DFT results

Compound	Symmetry	System	Theory	Cell volume per atom [A^3/atom]	experiment
Al4Se3S	P3m1	-	r2SCAN+D4	24.2	-
orthorhombic NiHo2B6P4	Pbam	-	GGA-PBE	14.2	-
L11 CuNi	-	-	GGA-PBEsol	10.8	-
NaCl-type AgI	-	-	PET-OMAD-S (machine-learned potential)	26.8	AgI (P6mm): volume 34.45 Å³/atom (diffraction)
monoclinic Sn4S7Se	Cm	-1.5% (100) biaxial strain	SevenNet-l3i5+D3(BJ) (machine-learned potential)	22.7	-
orthorhombic InB2N2P	Amm2	-	r2SCAN+rVV10	13.8	-
rhombohedral Zr2HgCdS6	R32	+1.6% (0001) biaxial strain	GGA-PBEsol	22.3	-
trigonal SnFe6Ge2Si3	P3m1	-	GGA-PBE	14.1	-